Computed values

CsCl-type LiPb(110) surface, 7.4 Å thick
functional: DFT (PBEsol)
DOS within ~0.2 eV of EF: 0.404 states/eV per atom

ordered In0.5Ga0.5P0.5As0.5 (Pmm2)
functional: r2SCAN meta-GGA
atomic volume: 24 Å³/atom

Co3Al4 (Cm)
functional: PET-OMat-S (machine-learned potential)
remark: without LO-TO splitting
highest phonon wavenumber at q = 0 (without LO–TO splitting): 386 cm-1

W9GaSi17 (C2)
functional: DFT (PBEsol)
calculated highest occupied to lowest unoccupied eigenvalue gap: 0.000 eV

Si2CGe (P3m1)
functional: DFT (PBE)
DOS within ~0.2 eV of EF: 0.199 states/eV per atom

Pd3Pt2NiSi3 (Pm)
functional: WC
remark: doubtful: it includes the strain energy of another functional's geometry
E_form: -0.7 eV per atom

InGaTe5 (I-4)
functional: HSE06@PBE
calculated band gap Eg: 1.3 eV

InAlO3 (Cm)
functional: HSE06@PBE
calculated band gap Eg: 3.4 eV

FeSb2 (Pnnm)
functional: DFT (PBEsol)
DOS within ~0.4 eV of EF: 0.715 states/eV per atom

Al2NP(11-20) surface (P3m1), 3.5 Å thick
functional: PBEsol+D3
E_vac − E_VBM: 5.6 eV

InSbSe3 (R3m)
functional: PBE+D3(BJ)
bulk modulus K: 39 GPa

HfNiSi2 (Pmn21), (100) surface, 7.7 Å film
functional: DFT (PBEsol)
DOS within ~0.2 eV of EF: 0.380 states/eV per atom

SnCa2ZnHf4O12 (Immm)
functional: DFT (PBEsol)
mass per unit volume: 7.761 g/cm^3
average nearest-neighbor distance: 2.112 angstrom
unit-cell edge length a: 7.929 angstrom
b lattice parameter: 7.931 angstrom
c lattice constant: 7.963 angstrom
average bond length from Zn to its 4 closest atoms: 2.062 angstrom

ScNbC2(11-20) surface (R-3m), 4.8 Å thick
functional: rev-vdW-DF2
DOS at the Fermi level: 0.526 states/eV per atom

ordered Hf0.5Ti0.5Si(010) surface (Pmn21), 13.3 Å thick
functional: DFT (PBE)
calculated band gap Eg: 0.0 eV

rutile (TiO2), (100) surface plane, 13.9 Å thick
functional: DFT (PBEsol)
E_vac − E_VBM: 7.6 eV
experiment: TiO2 (P42/mnm): ionisation energy 8 eV ((110) face)

ordered Sc0.5Ga0.5N (C2/m)
functional: DFT (PBEsol)
static εr: 45

Sn2GeSe6 (P-31m), sheet, 2 layers
functional: PBE+D3(BJ)
electron band mass: 0.29 m_0

NiTe, (10-10) film, about 14 Å thick, with S for the outermost Te
functional: DFT (PBEsol)
average nearest-neighbor distance: 2.531 angstrom
distance between the outermost atomic planes: 11.58 angstrom
distance from a substituted site to the nearest host atom in the film: 2.465 angstrom

Sr2NiWO6(100) surface (I4/m), 11.2 Å thick
functional: DFT (PBE)
remark: not the ground state
electron affinity (EA): 4.7 eV

SnSi5Ge3C3 (Pm)
functional: GFN1-xTB (tight binding)
atomic volume: 17 Å³/atom

Y3BiSe4 (Pm-3m)
functional: DFT (PBEsol)
E_form: -1.4 eV per atom

orthorhombic NiGe(001) surface, 8.8 Å thick
functional: DFT (PBE)
average nearest-neighbor distance: 2.363 angstrom
geometric slab thickness excluding atomic radii: 7.668 angstrom
smallest interatomic separation: 2.351 angstrom

B2 CrFe
functional: DFT (PBE)
mass per unit volume: 7.945 g/cm^3
average nearest-neighbor distance: 2.446 angstrom
average bond length from Cr to its 8 closest atoms: 2.446 angstrom
average bond length from Fe to its 8 closest atoms: 2.446 angstrom

TiNbO4 (P-421m)
functional: HSE06 hybrid DFT
maximum site-projected spin moment: 0.563 Bohr magnetons

zinc-blende SiGe (F-43m), (110) surface, 7.9 Å film, hydrogen-capped
functional: PBE0@PBE
calculated lowest direct bandgap: 2.494 eV

Pb2ZrTiO6 (I4mm)
functional: DFT (PBE)
calculated band gap Eg: 2.3 eV

ordered Na1.5Li0.5CO3 (Cm)
functional: DFT (PBEsol)
average bond length from Na to its 6 closest atoms: 2.430 angstrom
average bond length from Li to its 6 closest atoms: 2.319 angstrom

YIn2N3 (Immm), (001) surface, 10.0 Å film
functional: DFT (PBE)
γ_surf: 1.9 J/m^2

HfTaC2 (P4/mmm), neutral Hf-on-Ta antisite, 32-atom cell
functional: r2SCAN meta-GGA
average outward relaxation of the first-neighbor shell around the defect: 0.029 angstrom
greatest distance moved by any host atom: 0.034 angstrom

alpha-HfNCl, neutral Va_Cl, supercell of 24 atoms
functional: r²SCAN+rVV10
total spin moment ms of the cell: 1 Bohr magnetons
maximum site-projected spin moment: 0.164 Bohr magnetons

Mg2SSe (P3m1), (11-20) surface, 8.3 Å film
functional: PW91
remark: doubtful: it includes the strain energy of another functional's geometry
γ_surf: 0.5 J/m^2